BaCuO2 (space group P4/mmm) by r²SCAN+D3(BJ) → enthalpy of formation -1.82 eV/atom
BaZn2AgGa (space group I4mm) by r²SCAN+D3(BJ) → atomic volume 22.1 Å³/atom
BaAlGa2Si (space group I4mm) by PBEsol → bulk modulus K 60 GPa
CdGaPSe (space group R3m) by HSE06 → atomic volume 24.1 Å³/atom
KInO2 (space group R3m) by PET-OMat-S (machine-learned potential) → mean phonon thermal conductivity κph at a temperature of 300 K 7.651 W/mK, lattice thermal conductivity perpendicular to the c axis at room temperature 9.116 W/mK, lattice thermal conductivity in the c direction at room temperature 4.720 W/mK, mean κ_lat of the monoisotopic crystal at room temperature 7.687 W/mK
L10 AuCu by PBEsol (remark: doubtful) → ⟨vF⟩ 9.556 10⁵ m/s
InGa3Sb4 (space group R3m) by PET-MAD-S 1.6 (machine-learned potential) → C44 22.99 GPa, Hill-averaged Poisson ratio 0.262, HV (empirical estimate) 3.888 GPa, vL (polycrystal) 3.801 km s⁻¹, polycrystalline shear wave velocity 2.157 km s⁻¹, Debye temperature from elastic constants 228.8 K
Rb2Na2ZrS3Se (space group P1) by r²SCAN → enthalpy of formation -1.54 eV/atom
RbCuCl2 (space group P4/nmm) by RS-DDH → calculated bandgap energy 4.50 eV
TiFeCoGa (space group F-43m) by AM05 → calculated bandgap energy 0.00 eV
zinc-blende CdSe (space group F-43m) by WC → calculated minimum direct energy gap 0.588 eV [lab value: band gap = 1.67 eV (zincblende)]
lonsdaleite Ge, [1-100] axis strained by +2%, remaining dimensions unchanged by r²SCAN (remark: without LO-TO splitting) → highest phonon wavenumber at q = 0 (without LO–TO splitting) 292 cm^-1 [lab value: unstrained Ge (4-layer polytype, P63/mmc): highest zone-centre phonon = 299 cm⁻¹ (powder, Raman)]
InB4N5 (space group I-4m2) by GW (G0W0@r²SCAN) → calculated minimum direct energy gap 2.831 eV
K2BiOF5 (space group I4mm) by PBE0 → calculated bandgap energy 4.74 eV
LiCu2VSe3S (space group Cm) by mBJ (remark: doubtful) → me* 3.59 mₑ
V2Al3Zn3 (space group C222) by HSE06 (remark: doubtful) → enthalpy of formation -0.19 eV/atom